Sb2S3, two-dimensional crystal, using the Sb2Se3 cell parameters; GGA-PBE; mean distance to the nearest neighbour 2.544 Å; height between the outermost atoms 5.119 Å; mean distance from the S site to its first shell of neighbours 2.657 Å
cubic CsGeI3; LDA; volume 38.7 Å³/atom; vs measured: CsGeI3 (R3m): volume 42.79 Å³/atom (293 K, diffraction)
MgY2S4 (Fd-3m, no. 227), using the MgSc2S4 cell parameters; HSE; calculated smallest direct gap 2.535 eV
CoFe (R-3m, no. 166), [0001] axis strained uniaxially by +1.5%; GGA-PBE; density of states within about 0.2 eV of the Fermi level 1.071 states/eV per atom; mean Fermi velocity 2.967 10⁵ m/s; spin polarisation near the Fermi level -53.84 %; largest spin moment on one atom 2.443 μB; vs measured: unstrained CoFe (ordered CsCl type, Pm-3m): ordered moment 3.05 μB (for Fe, approximate)